| formula | space group | system | measured | functional | result |
|---|---|---|---|---|---|
| hexagonal InGaO3 | P63/mmc | +1.6% biaxial strain in the (11-20) plane | unstrained InGaO3 (P63/mmc): volume 11.42 Å³/atom (diffraction) | PET-OMat-S (machine-learned potential) | V/N 12.2 Å^3/atom |
| rhombohedral CuSnCl6 | R-3 | - | - | DFT (PBEsol) | formation enthalpy -0.73 eV per atom |
| orthorhombic RhAgCu2 | Pmm2 | - | - | DFT (PBEsol) | V/N 13.4 Å^3/atom |
| tetragonal La2TiNbGe2 | P-4m2 | +2% biaxial strain in the (001) plane | - | r²SCAN+D3(BJ)+SOC | V/N 23.3 Å^3/atom |
| rhombohedral NaRhTe2 | R-3m | - | - | DFT-LDA | V/N 24.4 Å^3/atom |
| α-Al4SiC4 | - | - | - | DFT (PBEsol) | wavenumber of the lowest-lying optical phonon at the Brillouin zone centre (negative if imaginary) 80.50 cm-1 |
| antiperovskite Sc3AlN | - | - | - | DFT (PBEsol) | bulk modulus B 117 GPa |
| stannite-type Cu2CdSiTe4 | - | +2% biaxial strain in the (110) plane | - | r2SCAN meta-GGA | relative change in the (110) interplanar spacing -1.429 % |